Calculated properties

| crystal | space group | case | method | remark | result | measured |
|---|---|---|---|---|---|---|
| orthorhombic Hf4O4TeS3 | Pmm2, #25 | - | rev-vdW-DF2 | - | mean electron effective mass 0.36 electron masses | - |
| LaCu3Al2 | P6/mmm | on the lattice of LaAg3Al2 | hybrid DFT (HSE06) | - | density of states within about 0.2 eV of the Fermi level 0.547 states/eV per atom | - |
| rhombohedral BiTaLi2O6 | R3, #146 | - | DFT (PBEsol) | - | lowest optical phonon at the zone centre (negative if imaginary) 155.9 cm⁻¹; mean electronic relative permittivity 6.162; onset of strong absorption (10 per μm) 2.216 eV; reflectance at 589 nm 28.19 %; refractive index at 589 nm 3.239; extinction coefficient at 589 nm 0.269 | - |
| Ti4O5 | I4/m | - | DFT (PBEsol) | - | volume 9.8 Å³ per atom | - |
| cubic In6Zr | Fm-3m, #225 | - | OFR2 | - | density of states within about 0.2 eV of the Fermi level 0.517 states/eV per atom | - |
| rhombohedral Mg3CdSe2Te2 | R3m, #160 | - | DFT (PBEsol) | - | formation energy -0.85 eV per atom | - |
| orthorhombic H4NiO2I2 | Pmna, #53 | at 2.5 GPa | revM06 | doubtful | refractive index at 193 nm 2.288 | - |
| cubic Ag2Se | Pn-3m, #224 | - | hybrid DFT (HSE06) | - | bulk modulus 36 GPa | - |
| tetragonal Al5Ir2Ta | I4/mmm, #139 | on the lattice of TaCo2Al5 | DFT (r2SCAN) | - | mean distance to the nearest neighbour 2.537 Å; mean distance from the Ir site to its 12 nearest neighbours 2.596 Å | - |
| rhombohedral Al4BN4As | R3m, #160 | - | vdW-DF | - | density of states within about 0.2 eV of the Fermi level 0.104 states/eV per atom | - |
| HoSe | I4/mmm | - | DFT (PBEsol) | doubtful | density of states within about 0.4 eV of the Fermi level 2.446 states/eV per atom | - |
| monoclinic S | C2/c, #15 | +1.5% shear strain between [010] and [001] | rev-vdW-DF2 | - | mean electron effective mass 0.39 electron masses | - |
| monoclinic PtVTiS6 | Cm, #8 | -3% biaxial strain in the (010) plane, other dimensions held | PBEsol+DMFT | - | largest lasting moment of a d shell in the paramagnet 0.865 μB; largest instantaneous moment of a d shell 1.908 μB; mass enhancement of the quasiparticles 1.772 | - |
| tetragonal Ga2ZnAu9 | P4/mmm, #123 | - | PET-OMat-S (machine-learned potential) | - | lowest optical phonon at the zone centre (negative if imaginary) 15.23 cm⁻¹ | - |
| tetragonal Li | I4/mmm, #139 | - | WC | - | density of states within about 0.2 eV of the Fermi level 0.496 states/eV per atom; mean Fermi velocity 7.992 10⁵ m/s | - |
| hexagonal Al2VTi3N2 | P-6m2, #187 | - | DFT (r2SCAN) | - | formation energy -1.20 eV per atom | - |
| monoclinic Ti4Si5Ge3 | Cm, #8 | - | rMS-RPBEl | - | density of states within about 0.4 eV of the Fermi level 0.299 states/eV per atom | - |
| hexagonal BiAgSr | P-6m2, #187 | - | hybrid DFT (HSE06) | - | formation energy -0.65 eV per atom | - |
| α-CF4 | C2/c, #15 | at 1.5 GPa | PET-OMAD-S+D3(BJ) (machine-learned potential) | - | volume 11.7 Å³ per atom | CF4 (C2/c) at ambient pressure: volume 13.32 Å³/atom (diffraction) |
| Sc5Pt4Sn | P4/mmm | +0.8% uniaxial strain along [100] | DFT (PBEsol) | doubtful: the k-mesh, or the interpolation on it, may be too coarse | energy relative to the unstrained cell 0.025 meV/atom; uniaxial stress, positive in tension 0.000 GPa | - |
| tetragonal MnHf2 | I4/mmm, #139 | - | hybrid DFT (HSE06) | - | elastic constant C13 67.29 GPa; elastic constant C33 224.4 GPa; elastic constant C44 72.47 GPa; Poisson's ratio (Hill average) 0.262; longitudinal speed of sound in a polycrystal 4.247 km/s; transverse speed of sound in a polycrystal 2.412 km/s | - |
| SrLi2SiTe4 | I222 | - | WC | - | volume 29.3 Å³ per atom | - |
| trigonal PdCo2Pt | P3m1, #156 | - | DFT (r2SCAN) | - | density of states within about 0.2 eV of the Fermi level 0.772 states/eV per atom; mean Fermi velocity 4.084 10⁵ m/s; spin polarisation near the Fermi level -57.26 %; largest spin moment on one atom 2.105 μB; orbital moment of the most magnetic element 0.092 μB | - |
| monoclinic AuCl3 | P21/c, #14 | +3% biaxial strain in the (001) plane | rev-vdW-DF2 | - | volume 26.5 Å³ per atom | unstrained AuCl3 (P21/c): volume 26.81 Å³/atom (diffraction) |
| tetragonal Cd3ZnS4 | I-42m, #121 | - | DFT (PBEsol) | - | formation energy -0.68 eV per atom | - |
| orthorhombic CO2 | Pnma, #62 | started as Pnma | SCAN+rVV10 | - | formation energy -1.36 eV per atom | - |
| NbTi2SSe5 | P3m1 | +3% biaxial strain in the (0001) plane, other dimensions held | rev-vdW-DF2 | - | energy relative to the unstrained cell 16.32 meV/atom; mean in-plane stress, positive in tension 3.948 GPa | - |
| triclinic C16H4Cl4N4 | P-1, #2 | at 1 GPa | rVV10 | - | theoretical band gap 1.50 eV | - |
| trigonal Zn3Hg3Se4Te2 | P3m1, #156 | -4.5% uniaxial strain along [0001], other dimensions held | SCAN+rVV10 | doubtful: the gap is so narrow that the bands may be crossed or inverted | theoretical smallest direct gap 0.036 eV | - |
| La2RhCuGe4 | Amm2 | - | SevenNet-0 (machine-learned potential) | - | formation energy -0.78 eV per atom | - |
| antiperovskite Sr3SnO | Pm-3m | -1% biaxial strain in the (001) plane | DFT (r2SCAN) | - | energy relative to the unstrained cell 1.985 meV/atom; mean in-plane stress, positive in tension -1.076 GPa | - |
| trigonal Y4In3BN8 | P3m1, #156 | - | hybrid DFT (HSE06) | - | volume 15.8 Å³ per atom | - |